Simulation summary

TiNi2Au (space group P4/mmm, #123) was studied in r2SCAN, where its near-Fermi-level density of states (DOS, window half-width ≈ 0.2 eV) equals 1.297 states/eV per atom, its average electron speed at the Fermi level equals 1.831 10⁵ m/s, its G_H equals 64.04 GPa, its Hill-averaged Young's modulus equals 173.2 GPa, its elastic stiffness c11 equals 289.3 GPa and its elastic stiffness c12 equals 121.9 GPa.
Within r2SCAN, B-type Sc2O3 is found to have a hole effective mass (harmonic mean over directions) of 1.308 m₀.
SeOI2 (space group P21/m) (on the lattice of SOI2) was studied in GW (G0W0@HSE06), where its calculated E_gap equals 2.18 eV.
Within r2SCAN, BaZrN2 (space group P4/nmm, #129) is found to have an electron effective mass of 0.32 m₀.
Ta7Cr (space group I4/mmm, #139) was studied in r2SCAN, where its compression modulus equals 204 GPa.
Zr3CrAl2C2 (space group P-3m1, #164) (with the lattice vectors of Zr3NbAl2C2) was studied in r2SCAN, where its magnetic moment equals 0.17 μ_B/atom.
Within PBEsol, NaLiGeTeO6 (space group R3, #146) (with the lattice vectors of NaLiTiTeO6) is found to have a median optical excitation energy of 8.886 eV.
wurtzite-stannite Cu2ZnSiSe4 (P = 2 GPa) was studied in HSE06, where its calculated direct gap E_g,dir equals 1.822 eV and its median optical excitation energy equals 6.178 eV. In the lab, Cu2ZnSiSe4 (wurtz-stannite, Pmn21) at ambient pressure shows a smallest direct gap of 2.35 eV (300 K).
FrAgCu2S2 (space group C2/c, #15) (C2/c-ordered) was studied in mBEEF (remark: doubtful: it includes the strain energy of another functional's geometry), where its enthalpy of formation equals -0.62 eV/atom.
In3Al2N4Sb (space group R3m) (at 1.5 GPa) was studied in PET-MAD-S 1.6 (machine-learned potential), where its atomic volume equals 16.2 Å³ per atom.
Ba2SrRuO6 (space group Fm-3m, #225) was studied in r2SCAN (remark: doubtful: two programs disagree under PBEsol), where its G_H equals 33.49 GPa, its Hill-averaged Young's modulus equals 91.53 GPa, its ν_H equals 0.366, its aggregate compressional wave velocity V_P equals 5.174 km/s, its polycrystalline shear wave velocity equals 2.377 km/s and its Debye temperature from elastic constants equals 318.7 K.
Within r2SCAN, CdZrO3 (space group R-3, #148) (P = 6 GPa) is found to have a calculated direct gap E_g,dir of 4.097 eV.
Within LDA, HfTaSeTe3 (space group Pm) is found to have a near-Fermi-level density of states (DOS, window half-width ≈ 0.2 eV) of 0.489 states/eV per atom.
Within PET-MAD-S 1.6 (machine-learned potential), gamma-TeO2 (space group P212121) (+1% uniaxial strain along [001]) is found to have an atomic volume of 15.8 Å³ per atom. In experiments on unstrained TeO2 (P212121), the volume is 15.23 Å³/atom (diffraction).
Within r2SCAN, CdSe (space group P63/mmc, #194) is found to have an elastic stiffness c33 of 123.6 GPa, an elastic stiffness c44 of 6.32 GPa, a ν_H of 0.409, an aggregate compressional wave velocity V_P of 3.591 km/s, a polycrystalline shear wave velocity of 1.407 km/s and a Debye temperature from elastic constants of 166.4 K. Measurements on CdSe (P63mc) find a Poisson's ratio of 0.37, a longitudinal speed of sound of 3.63 km/s, a transverse speed of sound of 1.59 km/s and a Debye temperature of 180 K.
YAu2Zn5 (space group Immm, #71) (+0.75% biaxial strain parallel to (001)) was studied in r2SCAN, where its calculated E_gap equals 0.00 eV.